Simulation summary

With QSGW, we obtain for Al2RuTi (#216) (biaxially strained by +2.25% in the (111) plane) a theoretical direct band gap of 0.739 eV. Calculations on radium oxide (RaO) (#216) with HSE06 yield a theoretical direct band gap of 3.986 eV, a modulus of rigidity (Hill average) of 9.77 GPa, a Young's modulus E in the Hill approximation of 27.48 GPa, an E − E_rocksalt of 41.23 meV/atom, a Poisson's ratio (Voigt–Reuss–Hill average) of 0.406 and a polycrystalline longitudinal elastic wave velocity vl of 2.945 km s⁻¹. With B1WC, we obtain for CSe2 (Pnma) (at 8 GPa) a theoretical direct band gap of 1.649 eV. Calculations on face-centered cubic argon with HSE06+D3 yield a theoretical direct band gap of 10.18 eV, a harmonic average of the effective mass of holes over crystal directions of 3.471 m_e, a modulus of rigidity (Hill average) of 1.06 GPa, a Young's modulus E in the Hill approximation of 2.38 GPa, an elastic stiffness c11 of 1.86 GPa and an elastic stiffness c12 of 0.62 GPa. When Ar (Fm-3m) is measured, the band gap is 14.2 eV (exciton series limit in absorption and reflection), the shear modulus is 1 GPa (solid, 76.8 K, Hill average of single-crystal elastic constants), the Young's modulus is 3.5 GPa (solid, 0 K), the C11 is 2.38 GPa (solid, single crystal, 82.3 K, Brillouin scattering) and the C12 is 1.83 GPa (solid, single crystal, extrapolated to 0 K). Calculations on C2N4O4Te3 (C2/c) (-1.2% uniaxial strain along [010]) with HSE06+D3 yield a theoretical direct band gap of 1.303 eV, a strain energy of 0.512 meV/atom and a uniaxial normal stress (compression negative) of -0.464 GPa. With LDA, we obtain for O6Se2Zr (#164) (biaxially strained by -1.5% in the (0001) plane) a theoretical direct band gap of 3.736 eV. Calculations on diniobium pentoxide (Nb2O5) (#12) with GLLB-SC yield a theoretical direct band gap of 5.195 eV. Experiment gives Nb2O5 (orthorhombic, Pbam) a band gap of 3.5 eV. With GW (G₀W₀@r2SCAN), we obtain for C4H16Cl6N2Pt (#71) (-2.4% [100] uniaxial strain) a theoretical direct band gap of 4.971 eV. With GW (G₀W₀@PBEsol), we obtain for Al2As2GaP (#44) (-3% biaxial (100) strain at constant perpendicular cell length) a theoretical direct band gap of 2.267 eV. With r²SCAN, we obtain for BaO6SnTiZr (#99) (biaxially strained by -0.75% in the (001) plane) a theoretical direct band gap of 2.426 eV. Calculations on C3H5NO2 (P-1) with HSE06+D3(BJ) yield a theoretical direct band gap of 7.271 eV. Calculations on chalcopyrite copper gallium ditelluride (+1.5% [100] uniaxial strain) with TASK yield a theoretical direct band gap of 1.050 eV. As measured, unstrained CuGaTe2 (chalcopyrite, I-42d) has a band gap of 1.23 eV. With HSE06, we obtain for Al2Se3 (Pna21) (-0.8% uniaxial strain along [100]) a theoretical direct band gap of 1.911 eV. In the lab, unstrained Al2Se3 (defect wurtzite, P63mc) shows a band gap of 3.1 eV (300 K). Calculations on CH3N3O2Se (#2) (under 4 GPa) with r2SCAN+D4 yield a theoretical direct band gap of 3.916 eV. Calculations on Hg6Zn4Se2TeS7 (Pm) (on the lattice of Cd6Zn4Se2TeS7) with B3LYP (remark: doubtful) yield a theoretical direct band gap of 0.546 eV. With GW (G₀W₀@r2SCAN), we obtain for Ag2ZnGa2S5 (Cm) a theoretical direct band gap of 1.766 eV. Calculations on Cu2SnTe3 (#44) with HISS (remark: doubtful) yield a theoretical direct band gap of 0.616 eV. With revPBE0, we obtain for α-V2O5 (Pmmn) a theoretical direct band gap of 4.351 eV. Experiment gives it a smallest direct gap of 2.3 eV (powder, diffuse reflectance). Calculations on C2N2Te (Cmce) (at 4.5 GPa) with HSE06+D3 yield a theoretical direct band gap of 3.850 eV and a harmonic average of the effective mass of holes over crystal directions of 0.892 m_e. Calculations on ScBr2I (C2/m) with vdW-DF yield a theoretical direct band gap of 2.482 eV. Calculations on fluorite-type tin(IV) oxide (#225) with HSE12 yield a theoretical direct band gap of 3.670 eV. Experiment gives SnO2 (P42/mnm) a band gap of 3.59 eV. With DSH, we obtain for Ag3InO8P2 (#12) (biaxially strained by +1.5% in the (001) plane) a theoretical direct band gap of 4.688 eV. Calculations on carborundum (SiC) (#164) with HSE06 (remark: doubtful) yield a theoretical direct band gap of 3.718 eV. As measured, SiC (cubic, F-43m) has a smallest direct gap of 6.0 eV (300 K). Calculations on stannous selenide (SnSe) (#11) (-2% [100] uniaxial strain) with vdW-DF-C09 yield a theoretical direct band gap of 0.511 eV. Experiment gives unstrained SnSe (orthorhombic layered, Pnma) a smallest direct gap of 1.06 eV (single crystal, 300 K, spectroscopic ellipsometry). With HSE06+D3, we obtain for HI2Sc (#160) a theoretical direct band gap of 3.330 eV and a harmonic average of the effective mass of holes over crystal directions of 0.932 m_e. With GW (G₀W₀@HSE06), we obtain for Ba6SnO8 (Fm-3m) a theoretical direct band gap of 3.144 eV. Calculations on C4H4AlI3N2 (P-1) (on the lattice of C4H4GaI3N2) with rVV10 yield a theoretical direct band gap of 1.965 eV. With LC-ωPBE, we obtain for Bi4SiTe7 (#164) (biaxially strained by -1.5% in the (0001) plane) a theoretical direct band gap of 4.813 eV. Calculations on zinc metasilicate (ZnSiO3) (#72) (uniaxial [001] strain of +2%, laterally clamped) with HSE06 yield a theoretical direct band gap of 5.452 eV. With rev-vdW-DF2, we obtain for gallium sesquioxide (Ga2O3) (#62) (+0.75% [100] uniaxial strain) a theoretical direct band gap of 1.520 eV. Experimentally, unstrained Ga2O3 (β, C2/m) has a smallest direct gap of 4.9 eV (ARPES). With r²SCAN, we obtain for KAlHf2O6 (Amm2) a theoretical direct band gap of 3.624 eV. With HSE06, we obtain for CdSn2Te4Zn (#156) (biaxially strained by +2% in the (0001) plane) a theoretical direct band gap of 0.720 eV.